Calculations on H substituting for O in 2H-copper(I) aluminate (on 1 of 16 sublattice sites) with hybrid DFT (HSE06) yield a theoretical widest gap in the density of states around EF of 2.925 eV and a theoretical E_gap (HOMO-LUMO) of 0.000 eV.
When undoped AgBiOSe (P4/nmm) is measured, the band gap is 0.95 eV (powder, diffuse reflectance). With MN12-SX, we obtain for a neutral Se vacancy in AgBiOSe (P4/nmm) (32-atom cell) a theoretical widest gap in the density of states around EF of 0.898 eV and a theoretical E_gap (HOMO-LUMO) of 0.898 eV.